| Crystal | Space group | System | expt. | Method | Volume [Å³/atom] |
|---|---|---|---|---|---|
| Ga4 Pd1 Ru3 | R-3m, #166 | - | - | r²SCAN | 13.7 |
| Mg3 Nb2 S8 | C2/m, #12 | - | - | HSE06 | 22.0 |
| GdScPb | I4/mmm | - | - | PET-OMat-S (machine-learned potential) | 28.3 |
| WRu8 | I4/mmm | - | - | GFN1-xTB (tight binding) | 14.4 |
| ε-dititanium nitride | - | (100) plane strained biaxially by +1.2% | unstrained Ti2N (P42/mnm): volume = 12.37 Å³/atom (diffraction) | PET-OMAD-S (machine-learned potential) | 12.2 |
| Ir3 Nb4 Pt1 | P2/m, #10 | P = 2.5 GPa | - | r²SCAN | 15.8 |
| Sc2O3 (scandium oxide) | C2/m, #12 | - | Sc2O3 (Ia-3): volume = 11.92 Å³/atom (diffraction) | MACE-MPA-0+D3(BJ) (machine-learned potential) | 12.1 |
| ZrVW | Imma | +1.2% uniaxial strain along [001] | - | PET-MAD-S 1.6 (machine-learned potential) | 17.7 |